Computed values

We ran PBE+D3(BJ) on selenium (Se) (P3₁21, No. 152) (-1.6% equibiaxial strain in (0001)) and found that its volume is 23.9 Å³/atom. In the lab, unstrained Se (P3121) shows a volume of 27.26 Å³/atom (diffraction).

When YGaAlN₃ (Imm2, No. 44) (+0.8% equibiaxial strain in (001)) is calculated with PET-OMat-S (machine-learned potential), the volume is 11.3 Å³/atom.

When SnSi7 (Pmm2) is calculated with DFT-r2SCAN, the volume is 21.7 Å³/atom.

We ran GFN1-xTB (tight binding) on TiSeS (P3̄m1, No. 164) (-0.8% [112̄0] uniaxial strain) (remark: doubtful: it relaxed to a cell whose proportions differ from the given one's by over 8%) and found that its volume is 18.1 Å³/atom.

When AuAg₃In (R3m, No. 160) is calculated with SevenNet-l3i5 (machine-learned potential), the volume is 19.2 Å³/atom.

When NaLiAl₂Se₄ (C222₁, No. 20) is calculated with DFT-r2SCAN, the volume is 25.6 Å³/atom.

We ran revTPSS on RuRh (R3̄m, No. 166) (-1.5% equibiaxial strain in (112̄0)) and found that its volume is 13.3 Å³/atom.

We ran vdW-DF2 on CuSbBr₄ (P2/m, No. 10) and found that its volume is 30.7 Å³/atom.

We ran PET-OMAD-S (machine-learned potential) on ZrTaGe2 (Pmmm) and found that its volume is 17.5 Å³/atom.

We ran DFT-PBEsol on CaF2-type nickel disilicide (-2.4% [001] uniaxial strain) and found that its volume is 13.1 Å³/atom. Experiment gives unstrained NiSi2 (Fm-3m) a volume of 13.17 Å³/atom (diffraction).

We ran PBE+D3(BJ) on TaMoS3Se (P-3m1) (+1.2% uniaxial strain along [11-20]) and found that its volume is 18.8 Å³/atom.

We ran PBE+D3(BJ) on Hf₂ZrS₅Se (P3m1, No. 156) and found that its volume is 22.1 Å³/atom.

When V₆BC₃ (Amm2, No. 38) is calculated with PET-OMAD-S (machine-learned potential), the volume is 9.0 Å³/atom.

When Ni₂Cu₅ (C2/m, No. 12) (-1% equibiaxial strain in (001)) is calculated with PET-OMat-S (machine-learned potential), the volume is 11.3 Å³/atom.

We ran DFT-r2SCAN on diamond cubic Si (Fd-3m) and found that its volume is 20.2 Å³/atom. As measured, it has a volume of 20.02 Å³/atom (diffraction).

When Sr₂TiSnO₆ (P4/m, No. 83) is calculated with rigid-ion Morse (force field) (remark: doubtful), the volume is 12.8 Å³/atom.

We ran DFT-PBEsol on InGaAl₂O₆ (R3, No. 146) and found that its volume is 9.8 Å³/atom.

When Ni₂AlFe (P4/mmm, No. 123) is calculated with DFT-PBE, the volume is 11.8 Å³/atom.

We ran DFT-PBEsol on Hf₅C₂N₃ (I4/mmm, No. 139) (-1.2% [001] uniaxial strain) and found that its volume is 11.6 Å³/atom.

When Ba2Si3Ge (Imm2) is calculated with optB88-vdW, the volume is 27.1 Å³/atom.

When Cs₃MgBr₅ (I4/mcm, No. 140) is calculated with SevenNet-0 (machine-learned potential), the volume is 42.7 Å³/atom.

We ran DFT-r2SCAN on Cu₄InBi (P6̄m2, No. 187) (at a pressure of 4 GPa) and found that its volume is 16.0 Å³/atom.

When AuAg₂CuIn₁₂ (Pmm2, No. 25) is calculated with DFT-PBEsol, the volume is 23.8 Å³/atom.

When HfTiSi₂ (Cmmm, No. 65) (at a pressure of 20 GPa) is calculated with DFT-PBEsol, the volume is 13.8 Å³/atom.

We ran DFT-PBE on rock-salt rubidium iodide and found that its volume is 52.4 Å³/atom. As measured, RbI (Fm-3m) has a volume of 49.47 Å³/atom (diffraction).

When hcp platinum is calculated with DFT-PBE, the volume is 15.7 Å³/atom. Experiment gives Pt (Fm-3m) a volume of 15.09 Å³/atom (diffraction).

We ran PET-MAD-S 1.6 (machine-learned potential) on Na₄LiF₅ (I4/mmm, No. 139) and found that its volume is 11.5 Å³/atom.

We ran GFN1-xTB (tight binding) on Ga6Al2NP7 (Pm) (+1.6% biaxial strain in the (100) plane) and found that its volume is 21.4 Å³/atom.

We ran PET-MAD-S 1.6 (machine-learned potential) on 3C-SiC (F-43m) (+2% uniaxial strain along [110]) and found that its volume is 10.5 Å³/atom. When unstrained SiC (F-43m) is measured, the volume is 10.35 Å³/atom (diffraction).

We ran DFT-PBEsol on BaCu2S2 (I4/mmm) (+1% uniaxial strain along [100]) and found that its volume is 18.4 Å³/atom. In experiments on unstrained BaCu2S2 (Pnma), the volume is 19.67 Å³/atom (diffraction).

When cupric oxide (CuO) (P4₂/mmc, No. 131) (+1.2% equibiaxial strain in (001)) is calculated with WC, the volume is 10.9 Å³/atom. Experimentally, unstrained CuO (C2/c) has a volume of 10.13 Å³/atom (diffraction).

When TiWN₂ (P6̄m2, No. 187) is calculated with DFT-r2SCAN, the volume is 9.9 Å³/atom.